crystal	space group	system	method	remark	highest Γ-point phonon frequency [cm^-1]	expt.
PtSeSO8	#8	ε_biax = +0.8% in the (010) plane	r2SCAN+D3(BJ)	without LO-TO splitting	1343	-
hexagonal diamond Si	-	ε_biax = -3% in the (10-10) plane	r2SCAN	without LO-TO splitting	542	unstrained Si (4-layer polytype, P63/mmc): highest zone-centre phonon = 516 cm⁻¹ (powder, Raman at room temperature)
Ca2HgZnSe4	#160	-	PET-MAD-S 1.6 (machine-learned potential)	without LO-TO splitting	266	-
LiAg2SbS4	#82	[110] axis strained uniaxially by +0.5%	PET-OMat-S (machine-learned potential)	without LO-TO splitting	341	-
CdPb3Te4	#25	lattice fixed to that of CdHg3Te4	PET-OMat-S (machine-learned potential)	without LO-TO splitting	165	-
K2GeBr4	C2/m	-	rev-vdW-DF2	without LO-TO splitting	153	-
ScHfZnSn	#99	-	PBEsol	without LO-TO splitting	203	-
Pt3Ag5	#166	-	EAM (force field)	without LO-TO splitting	223	-
CaAl2As2	#166	-	r2SCAN	without LO-TO splitting	430	-
Pb4As2ClBr	P2/m	-	r2SCAN	without LO-TO splitting	165	-
Mg3BN3	#123	+2% strain along [001], no Poisson relaxation	PET-OMAD-S (machine-learned potential)	without LO-TO splitting	1716	-
CaIrGa3	I4mm	-	PBEsol	without LO-TO splitting	243	-